DFT results

formula, space group, experiment, method, E_f [eV atom⁻¹]
YTaGeH, P4/nmm, -, r2SCAN+rVV10, -0.8
Ba3LaIn4, "P4/mmm, #123", -, r2SCAN, -0.5
Ni3Sn4, C2/m, formation enthalpy -168 kJ/mol (solution calorimetry in liquid tin), PBEsol, -0.3
Zn8TiSn15O40, Cm, -, r2SCANh, -1.8
Bi4Te3Se3, "R3m, #160", -, HSE06+D3, -0.4
Ba8Sr23ZrO32, "P4/mmm, #123", -, PBE0, -2.7
cubic antiperovskite Sr3AsN, -, -, r2SCAN, -1.1
Ti7VO16, "Immm, #71", -, r2SCANh, -3.3
Ni2CrSe4, "C2/m, #12", -, r2SCAN, -0.5
Zr2PbC, "P63/mmc, #194", -, PBEsol, -0.8
Li4Ni3Fe3W2O16, "Cm, #8", -, r2SCAN+U, -1.9
Nd2CdSb4, "P-4m2, #115", -, r2SCAN+rVV10, -0.9